Calculated properties

## Li2VSiO5 in P4/nmm
r2SCAN+U results
maximum magnetic moment on an individual atom: 0.71 Bohr magnetons
magnetisation μ_0M: 0.00 T
E(lowest non-FM order) − E(FM): -1 meV per magnetic atom
experiment: ordered moment 0.55 μB (powder, for V, 1.5 K, polarised neutron diffraction)